DFT results

1. La6NO5 in C2/m, (010) surface, 5.4 Å film: HSEsol (remark: doubtful: it includes the strain energy of another functional's geometry) surface energy 1.4 J/m²
2. Pt3Pd2, (110) slab, thickness ≈ 8 Å, indexed as {100} in the underlying cubic cell, Au substituted for the outermost Pd: LDA density of states within about 0.2 eV of the Fermi level 1.527 states/eV per atom
3. trigonal TiMoSeTe3 in #156, neutral Te vacancy (site 2 of 6), supercell size: 36 atoms, reference: pure elements: optB88-vdW (remark: doubtful: it includes the strain energy of another functional's geometry) defect formation energy 0.0 eV
4. tetragonal Sc2RuZn4 in #129: r2SCAN+SOC (remark: doubtful: it includes the strain energy of another functional's geometry) energy of formation -0.4 eV per atom
5. monoclinic MgZn5SSe5 in #6, neutral Mg antisite on the Zn site (site 4 of 5), 24 atoms per supercell: PBEsol calculated widest gap near the Fermi level 1.550 eV, calculated gap between filled and empty levels 1.550 eV
6. BaSrAl2Nb2O10 in C2: SevenNet-0 (machine-learned potential) shear modulus (Hill average) 48.37 GPa, Young's modulus (Hill average) 126.8 GPa, highest zone-centre vibration of the computed cell 853.9 cm⁻¹, energy of mixing from SrAlNbO5 and BaAlNbO5 in the C2/c structure -0.516 meV/atom, Poisson's ratio (Hill average) 0.310, longitudinal speed of sound in a polycrystal 6.210 km/s
7. monoclinic SnZrBr6 in #12: MACE-MPA-0+D3(BJ) (machine-learned potential) lowest optical phonon at the zone centre (negative if imaginary) 31.33 cm⁻¹
8. monoclinic N2H3I3 in #11, neutral I vacancy (site 2 of 3), 32 atoms per supercell: EV93 net spin moment of the cell 1 μB, largest spin moment on one atom 0.430 μB
9. BaPtSi3 in I4mm, (100) surface, 4.4 Å film: HSE06 calculated band gap 0.0 eV [observed: bulk BaPtSi3 (I4mm): band gap = 0 eV (a metal, no gap)]
10. NbNi2 in Fd-3m, Ti substituting for Nb, 1 in 8: PBEsol lattice constant a 6.692 Å, mean distance from the doped site to its 16 nearest neighbours 2.795 Å, change in volume per atom -0.426 %
11. CdSnO3 in Pnma, Ga substituting for Sn, 1 in 8: PBEsol substitution energy 1.7 eV
12. tetragonal Mg5Rh4In in #123, (110) slab, 4.4-Å-thick slab: r²SCAN calculated band gap 0.0 eV
13. rhombohedral Nb3W4 in #166, (0001) slab, 12.9-Å-thick slab: WC (remark: doubtful: it includes the strain energy of another functional's geometry) surface energy 3.4 J/m²
14. orthorhombic Ta6WMo5 in #71, (001) slab, 20.3-Å-thick slab: r2SCAN+SOC work function 4.7 eV
15. triclinic Cd2SnSeS3 in #1: HSE06 mean distance from S to its 3 nearest neighbours 2.510 Å
16. La2MnGaO6 in R-3: PBEsol+DMFT calculated band gap 0.5 eV
17. triclinic Al2Se2S in #1: HLE16 mean electron mass 0.38 electron masses
18. monoclinic BiSb3S3Te3 in #6, 2D sheet, 2 monolayers: rVV10 cleavage energy 0.4 J/m²
19. tetragonal TaPd in #129, Ta-site Al, site fraction 1/16: r2SCAN+SOC density of states within about 0.4 eV of the Fermi level 0.473 states/eV per atom
20. MoSi2-type Au2Al, (100) slab, 6.7-Å-thick slab: HISS density of states within about 0.2 eV of the Fermi level 0.296 states/eV per atom
21. Nb2RuAl3, (10-10) slab, approximately 13 Å thick, indexed in the unit cell of the ordered structure: r²SCAN work function 4.1 eV
22. rhombohedral Na2Sc2Ti3SnO12 in #146: PBEsol energy of formation -2.9 eV per atom
23. monoclinic La3InO3 in #12: optPBE-vdW (remark: doubtful) density of states within about 0.4 eV of the Fermi level 0.308 states/eV per atom
24. orthorhombic Sr2Pd4Zn5 in #69, neutral Zn vacancy (site 3 of 3), supercell size: 33 atoms, reference: pure elements: PBEsol defect formation energy 1.3 eV